Simulation summary

Li3AsS3Te (space group R3m) by r²SCAN → electron band mass 0.67 m_0
Cd2NiC10N4O8H14Cl4 (space group P-1) by r2SCAN+rVV10 (remark: doubtful) → electron band mass 5.25 m_0
hexagonal ZnS by r2SCAN+D3(BJ) → electron band mass 0.20 m_0; vs lab value: electron mass 0.28 m_e (experimental value quoted from Madelung's 1992 compilation)
KLiSn4Br10 (space group I422), lattice fixed to that of KLiSn4I10 by optB88-vdW (remark: doubtful) → electron band mass 0.57 m_0
C2H6N10O2 (space group P-1) by DFT-LDA (remark: doubtful) → electron band mass 3.10 m_0
Al2Te2S3 (space group C2/m) by TASK (remark: doubtful) → electron band mass 0.71 m_0
La2PdZnO6 (space group R-3) by GGA-PBEsol → electron band mass 1.92 m_0
Rb2CaCl2Br2 (space group I4/mmm) by r²SCAN → electron band mass 0.40 m_0
Zr4N4BrClI2 (space group Aem2) by r2SCAN+D3(BJ) → electron band mass 0.49 m_0
HgN2 (space group C2/m) by GGA-PBEsol → electron band mass 0.15 m_0
Ba2ZnO3 (space group P-3m1) by r²SCAN → electron band mass 0.37 m_0
In6Se5S (space group P3m1) by DFT-LDA (remark: doubtful: the gap is so narrow that the bands may be inverted) → electron band mass 0.06 m_0
C20H16Br2 (space group P-1), at 1.5 GPa by DFT-LDA → electron band mass 1.57 m_0
Na3P (space group Pm-3m) by r²SCAN → electron band mass 0.22 m_0
MgAg2C2O6 (space group P-3) by r2SCAN+rVV10 → electron band mass 0.64 m_0
Pb2HgZn2Te5 (space group R3m) by DFT-LDA → electron band mass 0.42 m_0
Mg2Cd2S3Se (space group C2) by WC → electron band mass 0.18 m_0
NaHS (space group Pmc21) by TASK → electron band mass 0.63 m_0
C12H30I4N2 (space group C2/m), at 1.5 GPa by GGA-PBEsol (remark: doubtful) → electron band mass 1.57 m_0
SnSiO4 (space group P312), under biaxial strain of -3% in the (0001) plane by mBJ → electron band mass 0.85 m_0
Y3GaO6 (space group Cmc21), at 10 GPa by DFT-LDA → electron band mass 0.49 m_0
C26H18Se2 (space group P-1), at 1 GPa by HSE06+D3(BJ) (remark: doubtful) → electron band mass 6.67 m_0
Na3MnCl5 (space group I4/mcm) by GGA-PBEsol → electron band mass 3.68 m_0
Ge4SnSe2Te3 (space group R-3m) by optPBE-vdW (remark: doubtful) → electron band mass 0.12 m_0